Calculated properties

crystal, symmetry, case, functional, result, measured
tetragonal CuInS2, I-42d, at the lattice parameters of CuInSe2, r²SCAN, calculated E_gap 0.0 eV, "unstrained CuInS2 (chalcopyrite, I-42d): band gap 1.53 eV (single crystal, 300 K, spectroscopic ellipsometry)"
hexagonal NaLi2Te3, P-62m, -, LDA, ΔHf -0.7 eV atom⁻¹, -
orthorhombic Ga2PAs, Pmc21, [010] axis strained uniaxially by +1.2%, GFN1-xTB (tight binding), volume per atom 23 Å3/atom, -
anti-NiAs-type NbN, -, [0001] axis strained uniaxially by +0.8%, GGA-PBE, volume per atom 11 Å3/atom, unstrained NbN (P63/mmc): volume 10.55 Å³/atom (diffraction)